Simulation summary

compound & symmetry & system & lab value & functional & remark & highest Γ-point phonon frequency [cm-1] \\
\hline
AuScHg$_{2}$ & Fm-3m, no. 225 & - & - & DFT-PBE & without LO-TO splitting & 157 \\
rutile TiO$_{2}$ & - & - & highest zone-centre phonon = 826 cm⁻¹ (rutile, Raman-active B2g mode) & DFT (LDA) & without LO-TO splitting & 825 \\
LiNbO$_{2}$ & P6$_{3}$/mmc, no. 194 & +2% biaxial strain in the (0001) plane & - & DFT-PBEsol & without LO-TO splitting & 678 \\
In$_{2}$CS & P3m1, no. 156 & -1% biaxial strain in the (0001) plane & - & MACE-MPA-0 (machine-learned potential) & without LO-TO splitting & 451 \\
Al2GaInN4 & P-42m & (001) plane strained biaxially by +1%, remaining dimensions unchanged & - & DFT-PBEsol & without LO-TO splitting & 651 \\
NbC & P6$_{3}$/mmc, no. 194 & on the lattice of NbN & - & PET-MAD-S 1.6 (machine-learned potential) & without LO-TO splitting & 858 \\
B1 InSb & - & -0.5% uniaxial strain along [111] & unstrained InSb (F-43m): highest zone-centre phonon = 184.8 cm⁻¹ & DFT-PBEsol & without LO-TO splitting & 110 \\
IrNiCu$_{2}$ & P4mm, no. 99 & - & - & DFT-PBEsol & without LO-TO splitting & 270 \\
MgCoSn$_{2}$H$_{6}$ & Amm2, no. 38 & - & - & MACE-MPA-0 (machine-learned potential) & doubtful: it relaxed to a cell whose proportions differ from the given one's by over 8%; without LO-TO splitting & 2690 \\
WNb$_{3}$ & P4/mmm, no. 123 & -0.8% biaxial strain in the (100) plane & - & PET-OMat-S (machine-learned potential) & without LO-TO splitting & 239 \\
NbMnFe$_{4}$ & P6$_{3}$mc, no. 186 & - & - & SevenNet-0 (machine-learned potential) & without LO-TO splitting & 343 \\
Ta$_{2}$O$_{5}$ & Cmmm, no. 65 & +2.25% biaxial strain in the (001) plane & - & revPBE & without LO-TO splitting & 725 \\
ordered Al$_{0.5}$Ga$_{0.5}$N & P3m1, no. 156 & - & - & PET-OMAD-S (machine-learned potential) & without LO-TO splitting & 692 \\
TaMoO$_{4}$ & P2$_{1}$/c, no. 14 & - & - & MACE-MPA-0 (machine-learned potential) & without LO-TO splitting & 753 \\
InGa$_{5}$P$_{6}$ & Cm, no. 8 & - & - & GFN1-xTB (tight binding) & without LO-TO splitting & 354 \\
NbSn$_{2}$S$_{6}$ & P-3m1, no. 164 & at 2 GPa & - & rVV10 & without LO-TO splitting & 358 \\
LiPtInPb & F-43m & - & - & PET-OMat-S (machine-learned potential) & without LO-TO splitting & 228 \\
Cs$_{2}$SnGeBr$_{6}$ & P4/mmm, no. 123 & - & - & PET-MAD-S 1.6 (machine-learned potential) & without LO-TO splitting & 157 \\
CuAlNBr & I2$_{1}$2$_{1}$2$_{1}$, no. 24 & - & - & PET-MAD-S 1.6 (machine-learned potential) & without LO-TO splitting & 832 \\
Hf$_{2}$TiC$_{2}$N & I4mm, no. 107 & - & - & PET-MAD-S 1.6 (machine-learned potential) & without LO-TO splitting & 693 \\
Cs$_{2}$PbSnCl$_{6}$ & P4/mmm, no. 123 & - & - & DFT-PBE & without LO-TO splitting & 226 \\
ordered Si$_{0.5}$Ge$_{0.5}$ & R-3m, no. 166 & - & Si0.5Ge0.5 (diamond-type random alloy, Fd-3m): highest zone-centre phonon = 490 cm⁻¹ (film, 300 K, Raman scattering) & DFT-PBE & without LO-TO splitting & 469 \\
ScLuAl$_{2}$O$_{6}$ & I-42m, no. 121 & - & - & MACE-MPA-0 (machine-learned potential) & without LO-TO splitting & 835 \\
CaZn$_{3}$S$_{3}$Se & P3m1, no. 156 & - & - & PET-OMat-S (machine-learned potential) & without LO-TO splitting & 349 \\